Simulation summary

According to GGA-PBEsol, rhombohedral CdHgSe₂ [R3m] has a B_0 of 52 GPa.

According to GGA-PBEsol, AuIn2 [Fm-3m] has a B_0 of 68 GPa.

At the LDA level, cubic Sc₃InC [Pm3̄m] (with the lattice vectors of Ti₃InC) shows a B_0 of 234 GPa.

According to GGA-PBEsol, tetragonal Pt₅GaP [P4/mmm] has a B_0 of 247 GPa.

At the GGA-PBE level, B2 WMo shows a B_0 of 286 GPa.

According to LDA, B3 beryllium telluride (P = 2 GPa) has a B_0 of 72 GPa. In experiments on BeTe (F-43m) at ambient pressure, the bulk modulus is 66.8 GPa.

According to GGA-PBEsol, trigonal LaCd₂Ge₂ [P3̄m1] has a B_0 of 66 GPa.

According to PET-OMAD-S (machine-learned potential), ferroelectric lithium metaniobate (P = 16 GPa) has a B_0 of 169 GPa. Measurements on LiNbO3 (R3c) at ambient pressure find a bulk modulus of 112 GPa.

According to PET-OMAD-S (machine-learned potential), tetragonal NiCuAl₂ [P4/mmm] has a B_0 of 137 GPa.

At the GGA-PBEsol level, zinc-blende AlP [F-43m] (+1.2% shear strain between [110] and [001]) shows a B_0 of 87 GPa. Experiment gives unstrained AlP (F-43m) a bulk modulus of 95 GPa.

At the GGA-PBE level, PdIn [Pm-3m] shows a B_0 of 113 GPa.

At the GGA-PBEsol level, AuCu3-type YIn₃ [Pm3̄m] shows a B_0 of 63 GPa.

At the GGA-PBEsol level, muriate of potash (KCl) shows a B_0 of 19 GPa. In the lab, it shows a bulk modulus of 17.4 GPa (NaCl structure, 298 K, adiabatic).

According to GGA-PBEsol, tetragonal beryllium molybdate (BeMoO₄) [I4̄] has a B_0 of 82 GPa.

According to GGA-PBEsol, cubic Zn₄Te₃O [P4̄3m] has a B_0 of 63 GPa.

According to PET-MAD-S 1.6 (machine-learned potential), tetragonal ScInN₂ [P4̄m2] has a B_0 of 135 GPa.

According to GGA-PBEsol, O3-sodium cobalt oxide [R3̄m] has a B_0 of 152 GPa.

According to GGA-PBEsol, cubic TiNi₂Sn [Fm3̄m] has a B_0 of 174 GPa.

At the Stillinger-Weber (force field) level, cubic Hg₄TeS₃ [P4̄3m] shows a B_0 of 60 GPa.

According to PET-MAD-S 1.6 (machine-learned potential), cubic Ca₃SbCl₃ [Pm3̄m] has a B_0 of 34 GPa.

According to GGA-PBEsol, rhombohedral Nb₂Mo₃ [R3̄m] has a B_0 of 240 GPa.

According to PET-OMAD-S (machine-learned potential), CdZnSe2 [R3m] has a B_0 of 55 GPa.

At the GGA-PBEsol level, Ca2Pd2Mg [Immm] shows a B_0 of 60 GPa.

According to PET-OMAD-S (machine-learned potential), palladium (Pd) (P = 6 GPa) has a B_0 of 223 GPa. In experiments on Pd (fcc, Fm-3m) at ambient pressure, the bulk modulus is 189 GPa.

According to PET-OMat-S (machine-learned potential), orthorhombic HfTi₃N₂ [Amm2] has a B_0 of 192 GPa.

At the PET-OMat-S (machine-learned potential) level, trigonal CuNiAl₃ [P3m1] shows a B_0 of 120 GPa.

At the PET-OMAD-S (machine-learned potential) level, tetragonal HfNbC₂ [P4/mmm] shows a B_0 of 254 GPa.

At the PET-OMAD-S (machine-learned potential) level, hexagonal lanthanum oxysulphide (P = 16 GPa) shows a B_0 of 140 GPa.

At the GGA-PBEsol level, antifluorite sodium monoxide shows a B_0 of 49 GPa. In the lab, it shows a bulk modulus of 55.6 GPa (synchrotron powder X-ray diffraction in a diamond anvil cell).

According to GGA-PBEsol, GaBSb2 [P-4m2] has a B_0 of 72 GPa.

According to GGA-PBEsol, tetragonal AlB₂N₃ [I4̄m2] (-1.6% (001) biaxial strain) has a B_0 of 329 GPa.

At the GGA-PBEsol level, rock-salt caesium chloride shows a B_0 of 15 GPa. As measured, CsCl (CsCl structure, Pm-3m) has a bulk modulus of 18.27 GPa (298 K, from single-crystal elastic constants).